Ir2CoPdSi2 (P3m1), ε_biax = -3% in the (0001) plane by optB88-vdW -> net moment 0.1 μB/atom
Rb2CuNiCl6 (P-3m1) by DFT-HSE06 -> net moment 0.3 μB/atom
CoPt3 (Pm-3m), UUDD spin arrangement by LDA (VWN) -> net moment 0.0 μB/atom; vs lab value: Co0.25Pt0.75 (Pm-3m): saturation moment per atom = 0.61 μB
NbNi (P4/mmm), keeping the NbPd lattice by LAK -> net moment 0.3 μB/atom
Cs2FeBrF6 (I4/mmm), uniaxial strain ε = -2.4% along [110] by DFT-HSE06 -> net moment 0.5 μB/atom
W2MoVTe8 (P3m1), ε_biax = -0.75% in the (0001) plane by r2SCAN+rVV10 -> net moment 0.1 μB/atom
Mn3GaVSe8 (R3m), ε_biax = -0.5% in the (0001) plane by DFT-r2SCAN (remark: doubtful) -> net moment 0.5 μB/atom
WNi4Al (F-43m) by DFT-HSE06 (remark: doubtful) -> net moment 0.3 μB/atom
Ca2MnO3 (Immm), uniaxial strain ε = +3.6% along [010] by DFT (LDA) -> net moment 0.0 μB/atom
BaFePtO6 (P-31c), collinear AFM, moments changing sign from one (0001) plane to the next by DFT-HSE06 (remark: doubtful) -> net moment 0.0 μB/atom
NiO (Pm-3m) by r2SCAN+SOC (remark: not the ground state) -> net moment 1.0 μB/atom
TaMnPd6 (P4/mmm), external pressure of 15 GPa by r2SCAN-L -> net moment 0.6 μB/atom